Computed values

Q: What does PBE give for Fe6Co5Ni (space group Pmmm) (+0.8% uniaxial strain along [010])?
A: The lattice constant a is 2.843 Å, the lattice constant b is 5.737 Å, the lattice constant c is 8.491 Å, the density is 8.256 g/cm³, the mean distance to the nearest neighbour is 2.461 Å and the shortest distance from Co to its first shell of neighbours is 2.457 Å.

Task: estimate the rVV10 result for WMo3Te8 (space group Pmm2).
Answer: lattice constant a 3.599 Å, lattice constant b 14.23 Å, lattice constant c 6.233 Å, density 7.763 g/cm³ and mean distance to the nearest neighbour 2.765 Å

Task: estimate the PBEsol result for Sr2TiZrO6 (space group P4/mmm) (at 4 GPa).
Answer: lattice constant a 5.613 Å, lattice constant c 4.004 Å, density 5.402 g/cm³, mean distance to the nearest neighbour 2.122 Å, shortest distance from Sr to its first shell of neighbours 2.806 Å and longest distance from Sr to its first shell of neighbours 2.820 Å

Task: estimate the PBEsol result for monoclinic Ba2BiTaO6 ((100) in-plane biaxial strain of -1%).
Answer: lattice constant a 10.43 Å, lattice constant b 5.966 Å, lattice constant c 6.042 Å, density 8.169 g/cm³, mean distance to the nearest neighbour 2.159 Å and shortest distance from Bi to its first shell of neighbours 2.310 Å

Task: estimate the PBE+U result for BaCa2V6O15 (space group P1).
Answer: lattice constant a 3.849 Å, lattice constant b 8.498 Å and lattice constant c 9.472 Å

Task: estimate the PBE result for Au2PTe3I2 (space group Pm) (+2% biaxial strain in the (001) plane).
Answer: lattice constant a 4.675 Å, lattice constant b 4.149 Å, lattice constant c 12.84 Å, density 7.080 g/cm³, mean distance to the nearest neighbour 2.823 Å and shortest distance from Te to its first shell of neighbours 2.548 Å

Task: estimate the PBEsol result for cubic aluminium phosphide ((111) in-plane biaxial strain of +1%).
Answer: lattice constant a 5.498 Å, density 2.317 g/cm³, mean distance to the nearest neighbour 2.371 Å, shortest distance from Al to its first shell of neighbours 2.371 Å, longest distance from Al to its first shell of neighbours 2.384 Å and strain normal to the (111) plane -0.555 %
As measured, unstrained AlP (F-43m) has a = 5.467 Å and a density of 2.42 g/cm³.

Q: What does PBE give for Ag2ClBr (space group R-3m, no. 166)?
A: The lattice constant a is 4.056 Å, the lattice constant c is 19.77 Å, the density is 5.856 g/cm³ and the mean distance to the nearest neighbour is 2.846 Å.

Q: What does PBE+D3(BJ) give for Hf2SSe3 (space group P-3m1, no. 164) ((0001) in-plane biaxial strain of -1%)?
A: The lattice constant a is 3.648 Å, the lattice constant c is 24.10 Å, the density is 7.483 g/cm³, the mean distance to the nearest neighbour is 2.615 Å, the shortest distance from Hf to its first shell of neighbours is 2.533 Å and the longest distance from Hf to its first shell of neighbours is 2.667 Å.

Q: What does PBE give for FeCo2NiB2 (space group Cm, no. 8)?
A: The lattice constant a is 7.029 Å, the lattice constant b is 4.212 Å, the lattice constant c is 5.015 Å, the density is 7.959 g/cm³, the mean distance to the nearest neighbour is 2.119 Å and the β of the conventional cell is 134.4 °.

Q: What does PBE give for TiV2NbO8 (space group C2/m, no. 12) ((010) in-plane biaxial strain of +0.8%)?
A: The lattice constant a is 9.422 Å, the lattice constant b is 5.896 Å, the lattice constant c is 4.711 Å, the density is 4.703 g/cm³, the mean distance to the nearest neighbour is 1.964 Å and the shortest distance from O to its first shell of neighbours is 1.956 Å.

Task: estimate the PBEsol result for BaAlBO3F2 (space group P-62c, no. 190) ((0001) in-plane biaxial strain of -1%).
Answer: lattice constant a 4.830 Å, lattice constant c 9.419 Å, density 4.558 g/cm³, mean distance to the nearest neighbour 1.729 Å, shortest distance from O to its first shell of neighbours 1.375 Å and longest distance from O to its first shell of neighbours 1.375 Å
As measured, unstrained BaAlBO3F2 (P-62c) has a = 4.888, c = 9.403 Å (single crystal, 296 K, single-crystal X-ray diffraction).

Task: estimate the PBE+D3(BJ) result for ZrPtSe4 (space group P-3m1, no. 164) (-3% axial strain in the [11-20] direction).
Answer: lattice constant a 3.725 Å, lattice constant c 11.16 Å, density 7.605 g/cm³, mean distance to the nearest neighbour 2.589 Å, shortest distance from Pt to its first shell of neighbours 2.502 Å and longest distance from Pt to its first shell of neighbours 2.517 Å

Q: What does PBE+D3(BJ) give for SnGeSb4Te8 (space group Cm, no. 8) ((100) in-plane biaxial strain of -1%)?
A: The lattice constant a is 27.71 Å, the lattice constant b is 4.241 Å, the lattice constant c is 7.353 Å, the density is 6.555 g/cm³, the mean distance to the nearest neighbour is 2.972 Å and the shortest distance from Sn to its first shell of neighbours is 2.966 Å.

Q: What does PBEsol give for SnSi2O6 (space group C2, no. 5) (+1% axial strain in the [001] direction)?
A: The lattice constant a is 9.151 Å, the lattice constant b is 4.872 Å, the lattice constant c is 5.744 Å, the density is 3.514 g/cm³, the mean distance to the nearest neighbour is 1.663 Å and the shortest distance from Si to its first shell of neighbours is 1.625 Å.

Q: What does PBE+U give for HoGdOs (space group Pnma, no. 62)?
A: The lattice constant a is 7.452 Å, the lattice constant b is 4.410 Å and the lattice constant c is 8.921 Å.

Task: estimate the PBE+D3(BJ) result for PbSnAs2 (space group R3m, no. 160) ((0001) in-plane biaxial strain of +1.6%).
Answer: lattice constant a 4.241 Å, lattice constant c 26.46 Å, density 5.751 g/cm³, mean distance to the nearest neighbour 2.679 Å, shortest distance from Sn to its first shell of neighbours 2.601 Å and longest distance from Sn to its first shell of neighbours 2.709 Å

Q: What does PBE+D3(BJ) give for Sn2Re2S7Se (space group P3m1, no. 156) ((0001) in-plane biaxial strain of +1%)?
A: The lattice constant a is 3.471 Å, the lattice constant c is 23.38 Å, the density is 6.215 g/cm³, the mean distance to the nearest neighbour is 2.516 Å, the shortest distance from Se to its first shell of neighbours is 2.539 Å and the longest distance from Se to its first shell of neighbours is 2.539 Å.

Task: estimate the rev-vdW-DF2 result for Ge4SSe3 (space group Pm, no. 6) ((001) in-plane biaxial strain of +2%).
Answer: lattice constant a 4.460 Å, lattice constant b 3.919 Å, lattice constant c 10.84 Å, density 4.905 g/cm³, mean distance to the nearest neighbour 2.539 Å and shortest distance from S to its first shell of neighbours 2.427 Å

Task: estimate the PBE result for Bi2MnAlO6 (space group P4/mmm) (at 8 GPa).
Answer: lattice constant a 3.810 Å, lattice constant c 7.524 Å, density 9.058 g/cm³ and mean distance to the nearest neighbour 2.041 Å

Q: What does PBE+U give for V3Ag2GaO8 (space group C2/m)?
A: The lattice constant a is 10.59 Å, the lattice constant b is 6.212 Å, the lattice constant c is 6.415 Å and the β of the conventional cell is 126.4 °.

Q: What does PBEsol give for Sn3SSe2 (space group P-3m1, no. 164) (3 GPa)?
A: The lattice constant a is 4.094 Å, the lattice constant c is 9.981 Å, the density is 6.261 g/cm³, the mean distance to the nearest neighbour is 2.876 Å, the shortest distance from Se to its first shell of neighbours is 2.917 Å and the longest distance from Se to its first shell of neighbours is 2.921 Å.

Task: estimate the PBE result for TaSbO5 (space group Cmmm, no. 65) (10 GPa).
Answer: lattice constant a 7.481 Å, lattice constant b 8.802 Å, lattice constant c 7.466 Å, density 5.170 g/cm³, mean distance to the nearest neighbour 1.879 Å and shortest distance from Ta to its first shell of neighbours 1.837 Å

Task: estimate the PBE result for La2ScAlO6 (space group P4/mmm, no. 123) (5 GPa).
Answer: lattice constant a 3.936 Å, lattice constant c 7.743 Å, density 6.170 g/cm³, mean distance to the nearest neighbour 2.073 Å, shortest distance from Al to its first shell of neighbours 1.818 Å and longest distance from Al to its first shell of neighbours 1.968 Å

Q: What does PBEsol give for weberite-type Y3TaO7 (space group C222_1, no. 20)?
A: The lattice constant a is 7.459 Å, the lattice constant b is 10.44 Å, the lattice constant c is 7.398 Å, the density is 6.455 g/cm³, the mean distance to the nearest neighbour is 2.087 Å and the shortest distance from Y to its first shell of neighbours is 2.195 Å.
Experimentally, it has a = 7.424, b = 10.476, c = 7.452 Å (diffraction, on the paper's own axes).

Q: What does PBE give for HfGeSiN4 (space group Cm, no. 8) ((001) in-plane biaxial strain of -1.2%)?
A: The lattice constant a is 9.886 Å, the lattice constant b is 6.020 Å, the lattice constant c is 6.190 Å, the density is 7.088 g/cm³, the mean distance to the nearest neighbour is 1.839 Å and the shortest distance from Hf to its first shell of neighbours is 2.024 Å.

Task: estimate the PBE result for Sc5In2N7 (space group R-3m, no. 166) ((0001) in-plane biaxial strain of +0.75%).
Answer: lattice constant a 3.271 Å, lattice constant c 54.86 Å, density 5.416 g/cm³, mean distance to the nearest neighbour 2.280 Å, shortest distance from N to its first shell of neighbours 2.260 Å and longest distance from N to its first shell of neighbours 2.342 Å

Q: What does PBEsol give for kesterite copper zinc tin sulfide ((001) in-plane biaxial strain of -1.6%)?
A: The lattice constant a is 5.296 Å, the lattice constant c is 10.99 Å, the density is 4.735 g/cm³, the mean distance to the nearest neighbour is 2.297 Å, the shortest distance from Cu to its first shell of neighbours is 2.270 Å and the longest distance from Cu to its first shell of neighbours is 2.272 Å.
Measurements on unstrained Cu2ZnSnS4 (kesterite, I-4) find a = 5.428 Å. Measurements on unstrained Cu2ZnSnS4 (tetragonal, I-4) find a density of 4.49 g/cm³ (directly measured density).

Q: What does PBEsol give for AlGaB2N4 (space group Amm2) (+1% uniaxial strain along [001])?
A: The lattice constant a is 2.797 Å, the lattice constant b is 5.588 Å, the lattice constant c is 8.436 Å, the density is 4.391 g/cm³, the mean distance to the nearest neighbour is 1.695 Å and the shortest distance from Al to its first shell of neighbours is 1.856 Å.

Q: What does PBE give for sodalite-type Cd4Al6O12S (-1% axial strain in the [111] direction)?
A: The lattice constant a is 8.933 Å, the density is 3.894 g/cm³, the mean distance to the nearest neighbour is 1.885 Å, the shortest distance from O to its first shell of neighbours is 1.768 Å, the longest distance from O to its first shell of neighbours is 1.772 Å and the mean transverse strain is 0.323 %.
Measurements on unstrained Cd4Al6O12S (I-43m) find a = 8.82 Å (powder).

Task: estimate the PBE result for Sc3AlO6 (space group Cm, no. 8) (-1.6% axial strain in the [010] direction).
Answer: lattice constant a 11.48 Å, lattice constant b 3.058 Å, lattice constant c 6.771 Å, density 3.739 g/cm³, mean distance to the nearest neighbour 1.982 Å and shortest distance from O to its first shell of neighbours 1.859 Å

Task: estimate the PBEsol result for 2H-gallium(III) phosphide ((11-20) in-plane biaxial strain of +1.5%).
Answer: lattice constant a 3.867 Å, lattice constant c 6.410 Å, density 4.076 g/cm³, mean distance to the nearest neighbour 2.361 Å, shortest distance from Ga to its first shell of neighbours 2.361 Å and longest distance from Ga to its first shell of neighbours 2.388 Å
In the lab, GaP (P63mc) shows a = 3.839, c = 6.34 Å (nanostructure, powder X-ray diffraction). In the lab, unstrained GaP (cubic, F-43m) shows a density of 4.138 g/cm³ (300 K).